First-principles data

| formula | symmetry | case | theory | result | observed |
|---|---|---|---|---|---|
| Sb2Te3 | - | sheet | PBE+D3(BJ) | calculated band gap 0.8 eV | - |
| orthorhombic Ti₂CSi | Pmmn, orthorhombic | under 3 GPa | PBE | volume 13 Å³/atom | - |
| orthorhombic ordered CdS₀.₁₂₅Se₀.₁₂₅Te₀.₇₅ | Pmm2, orthorhombic | biaxial ε∥ = -1%, (100) plane | HSE06@PBE | calculated band gap 1.2 eV | - |
| monoclinic HfMn₃Fe₃SiGe₅ | P2, monoclinic | biaxial ε∥ = +1.6%, (100) plane | PBEsol | lattice constant a 4.928 Å; lattice constant b 8.086 Å; lattice constant c 5.039 Å; density 8.623 g/cm³; mean distance to the nearest neighbour 2.503 Å; shortest distance from Ge to its first shell of neighbours 2.463 Å | - |
| monoclinic TiSi₂O₆ | C2, monoclinic | biaxial ε∥ = -0.75%, (001) plane | MACE-MPA-0+D3(BJ) (machine-learned potential) | energy relative to the unstrained cell 0.347 meV/atom; mean in-plane stress, positive in tension -0.503 GPa | - |
| tetragonal LaBiAl₂O₆ | I4̄2m, tetragonal | under 1.5 GPa | PBE | lattice constant a 5.357 Å; lattice constant c 7.667 Å; density 7.514 g/cm³; mean distance to the nearest neighbour 2.032 Å; mean distance from the Bi site to its 4 nearest neighbours 2.470 Å | - |
| monoclinic ZrPtS₄ | P2/m, monoclinic | under +4.5% shear between [010] and [001] | PBE+D3(BJ) | mean distance to the nearest neighbour 2.447 Å; shortest distance from Zr to its first shell of neighbours 2.542 Å; longest distance from Zr to its first shell of neighbours 2.568 Å | - |
| YGa3 | Pm-3m | - | PET-OMat-S (machine-learned potential) | longitudinal speed of sound in a polycrystal 4.065 km/s; transverse speed of sound in a polycrystal 2.268 km/s; elastic Debye temperature 278.0 K | - |
| tetragonal YMn₈Ni₄ | I4/mmm, tetragonal | - | PBE | volume 13 Å³/atom | - |
| cubic caesium bismuthide | Fm3̄m, cubic | - | GW (G₀W₀@PBE) | calculated band gap 1.2 eV | band gap = 0.55 eV (β) |
| wurtzite zinc(II) oxide | P6₃mc, hexagonal | +3% (112̄0) biaxial strain, out-of-plane dimension fixed | LAK | calculated smallest direct gap 1.197 eV | unstrained ZnO (P63mc): band gap = 3.4 eV (298 K) |
| alpha-pentatantalum trisilicide | - | - | PET-OMat-S (machine-learned potential) | volume 16 Å³/atom | volume = 15.44 Å³/atom (diffraction) |